Computed values

hexagonal Mo2RhC [P63/mmc, No. 194] was studied in GGA-PBEsol, where its average volume per atom equals 13 Å3/atom. Within MACE-MPA-0 (machine-learned potential), tetragonal TaVCu6Zn4 [I4/mmm, No. 139] (under 10 GPa) (remark: without LO-TO splitting) is found to have a highest optical phonon frequency at Γ of 245 cm⁻¹. tetragonal BaPbO3 [I4/mcm] (-1% biaxial strain in the (100) plane) was studied in MACE-MPA-0 (machine-learned potential), where its strain-induced change in total energy equals 1.909 meV/atom and its half-trace of the in-plane stress tensor (compression negative) equals -1.896 GPa. Within GGA-PBEsol, cubic NbVW2 [F-43m, No. 216] is found to have a N(E) within ~0.2 eV of E_F of 0.765 states/eV per atom, a mean Fermi velocity ⟨v_F⟩ of 6.050 10⁵ m/s, an isotropic shear modulus μ (Hill approximation) of 74.35 GPa, a Young's modulus (Voigt–Reuss–Hill average) of 203.2 GPa, a C11 of 397.1 GPa and a C12 of 181.6 GPa. In the lab, unstrained NiSi2 (Fm-3m) shows a volume of 13.17 Å³/atom (diffraction). Within optB86b-vdW, fluorite-type nickel disilicide (under biaxial strain of -2.25% in the (110) plane) is found to have an average volume per atom of 13 Å3/atom. Within r²SCAN, cubic CsTaF3 [Pm-3m, No. 221] (using the CsVF3 cell parameters) (remark: doubtful: a missing or small moment may come from starting with too little spin, or none) is found to have a N(E) within ~0.4 eV of E_F of 0.824 states/eV per atom. Experiment gives Ni2Si (Pnma) a band gap of 0 eV (metallic, no gap). orthorhombic Ni2Si (dinickel silicide) [Pmmn, No. 59] was studied in HISS, where its calculated band gap equals 0.0 eV. rhombohedral Sr2Au3Ge [R-3m, No. 166] was studied in GGA-PBEsol, where its average volume per atom equals 22 Å3/atom. Within r²SCAN, rhombohedral BaB2PbO6 [R-3, No. 148] (under biaxial strain of +3% in the (10-10) plane) is found to have a calculated band gap of 2.2 eV. Within LDA, rhombohedral BaZrP2 [R-3m, No. 166] is found to have an average volume per atom of 23 Å3/atom. monoclinic Mg2ZnI6 [C2/m, No. 12] was studied in r²SCAN+D3(BJ), where its lowest Γ-point phonon frequency excluding acoustic modes (imaginary reported as negative) equals 41.95 cm⁻¹. Within HSE06, monoclinic ordered Ga0.5Al0.5BP2 [Pm, No. 6] is found to have an average volume per atom of 16 Å3/atom.